First-principles data

rhombohedral BiFeO3 (R3c)
functional: vdW-DF-cx
calculated band gap: 0.83 eV

ScBiO<sub>3</sub> (Cc, No. 9), (001) biaxial strain, ε = -3%
functional: PBE0
calculated band gap: 4.65 eV

Mg<sub>2</sub>ScSn (P4/mmm, No. 123), (001) biaxial strain, ε = -1.2%
functional: DFT-HSE06
calculated band gap: 0.00 eV

PbMgC<sub>2</sub>O<sub>6</sub> (R-3, No. 148)
functional: DFT-HSE06
calculated band gap: 5.71 eV

MoSi<sub>2</sub>C<sub>3</sub> (P3m1, No. 156)
functional: HSEsol
calculated band gap: 0.00 eV

hafnium monoboride (Cmcm, No. 63), using the NbB cell parameters
functional: DFT-HSE06
calculated band gap: 0.00 eV
experimental value: unstrained HfB (cubic, Fm-3m): band gap = 0 eV (a metal, no gap)

Ba2Al3Si (P-6m2), on the lattice of Ba2Ga3Si
functional: DFT-HSE06
calculated band gap: 0.00 eV

WVGe<sub>2</sub>Si<sub>2</sub> (Amm2, No. 38)
functional: HSEsol
calculated band gap: 0.00 eV

Sc<sub>2</sub>HfSnC (P4/mmm, No. 123)
functional: DFT-r2SCAN
calculated band gap: 0.00 eV

GaAlNP (Pmc2<sub>1</sub>, No. 26), 6 GPa
functional: DFT-HSE06
calculated band gap: 1.16 eV

Bi2In2S5O (P1)
functional: DFT-HSE06
calculated band gap: 1.97 eV

CaPtIn<sub>2</sub> (Cmcm, No. 63)
functional: SG4
calculated band gap: 0.00 eV
experimental value: band gap = 0 eV (metallic, no gap)